[DFT (PBE)] intermetallic Ag3CuSn4 (P-3m1): volume per atom = 23 A^3/atom
[rigid-ion Morse (force field)] SnGeSi2O8 (Pmmm): K0 = 279 GPa
[DFT (PBEsol)] Ge3Si (P3m1), ε_[0001] = -0.5%, uniaxial (remark: without LO-TO splitting): ω_max(Γ) = 392 cm⁻¹
[RPBE] C15 Be2Ta, at a pressure of 9 GPa: electronic density of states near the Fermi level (within about 0.2 eV) = 0.606 states/eV per atom
[PET-OMAD-S (machine-learned potential)] Al8PAs7 (Pm): formation energy per atom = -0.4 eV atom⁻¹
[WC] MgGeN2 (P3m1) (remark: doubtful: the gap is so narrow that the bands may be crossed or inverted): calculated smallest valence-to-conduction band gap at the same k-point = 0.116 eV; vs experiment: MgGeN2 (Pna21): band gap = 4.28 eV (film, optical transmittance)
[MACE-MPA-0+D3(BJ) (machine-learned potential)] CsCl-type CsBr (Pm-3m): relative energy (rocksalt phase = 0) = 4.61 meV/atom
[AM05] nickel: volume per atom = 10 A^3/atom; vs experiment: volume = 10.94 Å³/atom (293 K, diffraction)
[DFT (r2SCAN)] nickel hafnium oxide NiHfO3 (R3c): theoretical density = 8.550 g/cm^3, mean nearest-neighbour distance = 2.029 Å, lattice parameter a = 5.185 Å, c-axis length = 14.27 Å, average Hf-site bond length (6 nearest neighbors) = 2.086 Å
[WC] aluminum arsenide, ε_[111] = +0.75%, uniaxial (remark: doubtful: the result may have an error that comes from the set-up or the analysis): electron band mass = 0.31 m₀; vs experiment: unstrained AlAs (zincblende, F-43m): electron mass = 0.35 m_e (X minimum)
[SCAN] CsCl-type lithium auride: volume per atom = 15 A^3/atom
[DFT (PBEsol)] BiInSe2Te, two-dimensional (2D) nanosheet, isotropic in-plane strain of -1%: mean nearest-neighbour distance = 2.822 Å, vertical height h between the lowest and highest atoms = 7.029 Å, minimum distance from In to its nearest neighbors = 2.683 Å, maximum distance from In to its first-shell neighbors = 2.683 Å